First-principles data

[rigid-ion Morse (force field)] cubic perovskite SZO, +2% (111) biaxial strain: volume per atom = 14.7 A^3/atom [experiment: unstrained SrZrO3 (Pnma): volume 13.79 Å³/atom (diffraction)]
[MACE-MPA-0 (machine-learned potential)] tetragonal IrCo2Ni [P4/mmm, No. 123], under an applied pressure of 4 GPa: volume per atom = 11.9 A^3/atom
[PBE+D3(BJ)] monoclinic AuGaCl4 [C2/m, No. 12], under an applied pressure of 3 GPa: volume per atom = 21.6 A^3/atom
[SevenNet-l3i5 (machine-learned potential)] orthorhombic BTO, +0.5% (001) biaxial strain: volume per atom = 13.7 A^3/atom [experiment: unstrained BaTiO3 (Amm2): volume 12.85 Å³/atom (diffraction)]
[DFT-PBE] β-dipotassium carbonate, uniaxial strain ε = +0.5% along [010]: volume per atom = 16.6 A^3/atom [experiment: unstrained K2CO3 (P21/c): volume 15.71 Å³/atom (diffraction)]
[rigid-ion Morse (force field)] monoclinic SnSi2O6 [C2, No. 5], +2.4% (010) biaxial strain: volume per atom = 15.6 A^3/atom
[DFT-PBE] monoclinic HfMoS5 [Pm, No. 6]: volume per atom = 24.2 A^3/atom
[DFT-PBEsol] ScZrRu3Ni3 [P-4m2], at 7.5 GPa: volume per atom = 13.2 A^3/atom